DFT results

ordered K0.2Na0.8Cl [Immm, no. 71] by AM05 → volume 24.8 Å³ per atom
Lu2NiGa [P4/mmm] by r2SCAN → volume 19.4 Å³ per atom
In4GaN5 [I-4] by HSE06 → volume 14.6 Å³ per atom
Ba2 Ga1 Nb1 O6 [Fm-3m, no. 225] by vdW-DF-C09 → volume 13.1 Å³ per atom
Na1 O2 Ta1 [P6_3/mmc, no. 194] by PBEsol → volume 10.8 Å³ per atom
Ga2 O1 Ti6 [Fm-3m, no. 225] by SG4 → volume 14.4 Å³ per atom
O1 Sc2 Zn1 [R-3m, no. 166] by BLYP → volume 16.1 Å³ per atom
Ag5 Li3 [P4/mmm, no. 123], under 3 GPa by WC → volume 16.1 Å³ per atom
rorisite (CaFCl), (001) plane strained biaxially by +2.4% by PBEsol → volume 17.0 Å³ per atom [measured: unstrained CaFCl (P4/nmm): volume = 17.23 Å³/atom (diffraction)]
Ba1 Pb3 Pt1 [I4mm, no. 107] by HSE06 → volume 29.8 Å³ per atom
SnSiN2 [Ima2], at 20 GPa by r2SCAN → volume 11.3 Å³ per atom
WMo2CrC4 [Amm2] by MACE-MPA-0 (machine-learned potential) → volume 9.9 Å³ per atom
Al1 Si1 Ta1 [P2_1/m, no. 11], (010) plane strained biaxially by +1.5% by r2SCAN → volume 15.6 Å³ per atom
Fe3CoPtNi7 [Pmmm], -0.5% biaxial strain in the (001) plane by PBEsol → volume 11.0 Å³ per atom
ordered Cd0.5Hg0.5SnSe2 [P2/m, no. 10] by PET-OMat-S (machine-learned potential) → volume 25.9 Å³ per atom
ordered CsK0.5Rb0.5Te3 [Cm, no. 8] by MS0 → volume 43.8 Å³ per atom
In4Ga2Te3Se3 [P3m1], -1.2% biaxial strain in the (0001) plane by rev-vdW-DF2 → volume 30.7 Å³ per atom
F1 Fe3 O8 Pb4 [P4/mmm, no. 123], under 3 GPa by BEEF-vdW → volume 14.1 Å³ per atom
T-phase BiFeO3, +1.2% [110] uniaxial strain by r²SCAN+rVV10 → volume 13.0 Å³ per atom [measured: unstrained BiFeO3 (R3c): volume = 12.48 Å³/atom (diffraction)]
N2 Sb1 U2 [P-3m1, no. 164] by HSE06 → volume 19.0 Å³ per atom [measured: N2 Sb1 U2 (I4/mmm): volume = 18.70 Å³/atom (diffraction)]
Au1 In1 Nb1 [P6_3/mmc, no. 194] by AM05 → volume 18.3 Å³ per atom
Pb2ZrO2Se2 [I4/mmm], +2% uniaxial strain along [110] by PBEsol → volume 20.2 Å³ per atom
Ga1 Ge1 K1 O4 [I-4, no. 82] by PBEsol → volume 15.9 Å³ per atom
Cr1 Ta11 [Cmmm, no. 65], under 12 GPa by r2SCAN → volume 16.7 Å³ per atom